First-principles data

## La₂Ag₄InAl₃ (P-4m2, no. 115)
r2SCAN meta-GGA results
E_form: -0.38 eV/atom

## RbLiUSe₃ (Cmcm, no. 63)
r2SCAN+rVV10 shifted to the HSE06 gap results
refractive index in the long-wavelength limit: 2.23
high-frequency dielectric constant: 4.95
index of refraction n for 589 nm light: 2.36
long-wavelength Δn: 0.211
birefringence Δn at 589 nm: 0.292
direct-transition absorption onset at α = 1 × 10⁴ cm⁻¹: 2.64 eV

## Sb₆O₁₃ (P2₁/m, no. 11)
r2SCAN shifted to the HSE06 gap results
refractive index at 589 nm for light polarized at 18° to a: 2.04
index of refraction at 589 nm for light polarized 17° from the c-axis: 2.08
index of refraction along b at a wavelength of 589 nm: 2.10

## HgCr2S4 (Fd-3m)
r2SCAN + SOC results
spin part of the magnetisation: 0.51 T
experimental value: saturation moment per atom = 0.8571 μB (2 K, SQUID magnetometry)